Simulation summary

When ordered HfS₁.₆Se₀.₄ [C2/m] is calculated with rVV10, the calculated E_g (direct) is 0.979 eV.
We ran r²SCAN on the (10-11) surface of HfPt2O6 [P-31m] (12.5 Å film) and found that its calculated E_g (direct) is 0.532 eV.
When an ordered In₀.₅Al₀.₅P(110) slab [I4̄2d] (thickness t = 6.0 Å) is calculated with HSE, the calculated E_g (direct) is 1.405 eV. When In0.5Al0.5P (zincblende random alloy, F-43m) is measured, the smallest direct gap is 2.6 eV (film, low-temperature optical absorption).
We ran GGA-PBEsol on an Ag1 La3 O6(110) slab [P2/m] (thickness t = 9.5 Å) and found that its calculated E_g (direct) is 1.115 eV.
We ran HSE on an Au1 Cs1 Te1(001) slab [Pmma] (thickness t = 14.5 Å) and found that its calculated E_g (direct) is 1.870 eV.
We ran HSE12 on Al5 As2 P2 Sb1 [R3m] and found that its calculated E_g (direct) is 1.747 eV and its hole eff. mass (directional harmonic avg.) is 0.289 m0.
When ordered PbS₀.₄Se₀.₆ [Immm] is calculated with HSEsol, the calculated E_g (direct) is 0.718 eV.
When Po3 Ra1 [P4/mbm] is calculated with GGA-PBEsol, the calculated E_g (direct) is 0.624 eV.
We ran r²SCAN on a Ge1 N2 Zn1(112̄0) slab [R3m] (thickness t = 6.4 Å) and found that its calculated E_g (direct) is 0.964 eV. In the lab, bulk Ge1 N2 Zn1 (Pna21) shows a band gap of 3.2 eV (powder, diffuse reflectance at room temperature).
We ran r²SCAN on a Ca2 O8 Ti3(110) slab [C2/m] (thickness t = 10.4 Å) and found that its calculated E_g (direct) is 3.377 eV.
When the (11-20) surface of Pb4GeTe5 [R-3m] (4.5 Å film) is calculated with HSE, the calculated E_g (direct) is 1.510 eV.
When the (001) surface of BaTeS3 [Pnma] (11.0 Å film) is calculated with HSE, the calculated E_g (direct) is 2.967 eV.
We ran LDA on Na2 O3 Ti1 [C2/c] and found that its calculated E_g (direct) is 3.754 eV.
We ran TASK on a Fr2 I6 Th1(101̄0) slab [P3̄m1] (thickness t = 21.8 Å) and found that its calculated E_g (direct) is 3.992 eV.
We ran HISS on the (110) surface of TiO2-II [Pbcn] (10.5 Å film) and found that its calculated E_g (direct) is 5.080 eV. In the lab, bulk TiO2 (anatase, I41/amd) shows a smallest direct gap of 3.98 eV (experiment quoted from earlier work).
We ran HSE12s on the (010) surface of In2ZrF6 [C2/m] (3.9 Å film) and found that its calculated E_g (direct) is 4.731 eV.